Computed values

| Formula | Space group | Case | Functional | Volume [Å³/atom] | measured |
|---|---|---|---|---|---|
| Zn₂MgO₃ | Cmc2₁ | Cmc21 ordered phase, 56% dissimilar pairs | MACE-MPA-0+D3(BJ) (machine-learned potential) | 12 | - |
| Zr₄C₃N | R3̄m | (0001) in-plane biaxial strain of -2.25% | PBEsol | 12 | - |
| Y₂PTe₂S | P3̄m1 | - | r²SCAN | 25 | - |
| AgNb | P6₃/mmc | - | PBEsol | 20 | - |
| MoZrC | P31m | - | PBEsol | 14 | - |
| orthorhombic perovskite barium titanium oxide | - | - | PBEsol | 13 | volume 12.87 Å³/atom (diffraction) |
| Nb₂S₅ | I4/mmm | - | PBE | 35 | - |
| ordered Hf₀.₇₅Ti₀.₂₅O₂ | P4̄m2 | at a pressure of 8 GPa | PET-OMat-S (machine-learned potential) | 11 | - |
| SnSSe | R3m | - | vdW-DF-C09 | 23 | - |
| AlMnMo | I4mm | - | LAK | 14 | - |
| ZnHg₂Te₃ | Imm2 | (010) in-plane biaxial strain of +0.75% | LDA | 31 | - |
| Sn₃Co₇Ag₂ | P3m1 | - | PBEsol | 14 | - |